Simulation summary

According to HSE12, Ti2Ni [I4/mcm] has a cell volume per atom of 14.6 Å3/atom. Experimentally, Ti2Ni (Fd-3m) has a volume of 15.11 Å³/atom (diffraction).

According to GGA-PBEsol, Ta₂VRu₃ [P6₃/mmc] has a density of states within about 0.4 eV of the Fermi energy of 1.064 states/eV per atom.

At the vdW-DF3-opt1 level, HfW₄Si₃C₈ [P3m1] (+3% biaxial strain in the (0001) plane) shows a density of states within about 0.4 eV of the Fermi energy of 0.495 states/eV per atom.

According to HSE06+D3(BJ), C₃₁H₁₉N₃ [Cc] has a calculated minimum vertical band gap of 3.106 eV and an orientationally averaged effective hole mass (harmonic average) of 3.531 m_e.

At the GGA-PBEsol level, ferroelectric LiTaO3 [R3c] (remark: doubtful) shows an electron effective mass of 0.94 m_e.

According to r²SCAN, UNi2Ge2 [I4/mmm] has a net magnetization of 0.06 Bohr magnetons per atom.

At the GGA-PBEsol level, SnPb2TeO4Br2 [Amm2] (+2.4% biaxial strain in the (100) plane) shows a calculated energy band gap of 1.23 eV.

According to r²SCAN+SOC, Hf₃Nb₄N₇ [C2/m] has a density of states within about 0.4 eV of the Fermi energy of 0.214 states/eV per atom.

According to LDA, BaHfSb₂O₈ [C2/m] (+1.5% biaxial strain in the (001) plane) has a calculated minimum vertical band gap of 2.525 eV.

At the r²SCAN level, Ti₅Te₄ [I4/m] (remark: doubtful: it relaxed to a cell whose proportions differ from the given one's by over 8%) shows a density of states within about 0.2 eV of the Fermi energy of 1.215 states/eV per atom.

According to GGA-PBEsol, SrAuTeF [P4/nmm] (remark: doubtful) has a lattice constant c of 9.331 Å.

At the PBEsol+DMFT level, ScTa₄Fe₅ [P4/mmm] shows a largest local d moment surviving at long times in the paramagnet of 0.882 μB, an instantaneous d-shell moment (maximum over sites) of 1.849 μB and a m*/m_band of 1.910.

According to SevenNet-l3i5 (machine-learned potential), Be₂CuGaTe₄ [I-42m] has a cell volume per atom of 25.7 Å3/atom.

At the GGA-PBEsol level, Nb₅CrMn₄ [P4/mmm] (-3% biaxial strain in the (001) plane) shows a calculated energy band gap of 0.00 eV.

According to BEEF-vdW, RhNiCuPt₂ [P3m1] (at 3 GPa) has a calculated energy band gap of 0.00 eV.

According to PET-OMat-S (machine-learned potential), MoRu12 [Im-3] has a polycrystalline shear modulus in the Voigt-Reuss-Hill approximation of 72.41 GPa, a Young's modulus (Voigt–Reuss–Hill average) of 199.3 GPa, an elastic constant C11 of 437.4 GPa, an elastic constant C12 of 184.5 GPa, an elastic constant C44 of 48.96 GPa and an isotropic Poisson ratio (VRH) of 0.376.